First-principles data

(100)-oriented Hf4VN4 surface (I4/m, no. 87), 3.4 Å film by HSE => magnetization M 0.36 Bohr magnetons per atom
(110)-oriented MnNiSn surface (F-43m, no. 216), 4.1 Å film by r²SCAN => magnetization M 1.46 Bohr magnetons per atom
(101)-oriented Fe3Pt2 surface (I4/mmm, no. 139), 7.9 Å film by TM => magnetization M 1.98 Bohr magnetons per atom
(100)-oriented FeRhNi2 surface (I4/mmm, no. 139), 5.3 Å film by HSE => magnetization M 1.52 Bohr magnetons per atom
VSnSSe3 (Pm), sheet, 1 layer by rev-vdW-DF2 => magnetization M 0.15 Bohr magnetons per atom
(110)-oriented ScHfCo2 surface (P4/mmm, no. 123), 6.6 Å film by DFT-LDA => magnetization M 0.00 Bohr magnetons per atom
(110)-oriented HfCoNiGa surface (F-43m, no. 216), 4.2 Å film by r²SCAN => magnetization M 0.15 Bohr magnetons per atom
(001)-oriented MnCo8 surface (I4/mmm, no. 139), 3.5 Å film by HSE (remark: doubtful: the cells may be in different spin or electronic states, so their differences needn't come from the stated change) => magnetization M 2.22 Bohr magnetons per atom
PdNi3 (R-3m, no. 166) by DFT-LDA => magnetization M 0.54 Bohr magnetons per atom; vs experiment: Ni0.75Pd0.25 (alloy, Fm-3m): saturation moment per atom = 0.59 μB
Ba2VO4 (I4/mmm, no. 139) by DFT-LDA => magnetization M 0.11 Bohr magnetons per atom
Fe5Co4 (I4/mmm) by GGA-PBEsol => magnetization M 2.20 Bohr magnetons per atom
(100)-oriented LaNi9In2 surface (P4/mbm, no. 127), 12.3 Å film by GGA-PBEsol => magnetization M 0.17 Bohr magnetons per atom
WIr3Co2, (110) thin film, about 8 Å thick (on the ordered crystal's own axes) by HISS (remark: doubtful: the run may have ended in a false, metastable or unconverged electronic or spin state) => magnetization M 0.82 Bohr magnetons per atom
IrCoPtAl (P4mm) by SCAN+rVV10 => magnetization M 0.63 Bohr magnetons per atom
Fe5Co (P-3m1, no. 164) by HSE12s => magnetization M 2.74 Bohr magnetons per atom
Mn3Ga4 (R-3m), (0001) surface, 6.5 Å film by HSE => magnetization M 1.61 Bohr magnetons per atom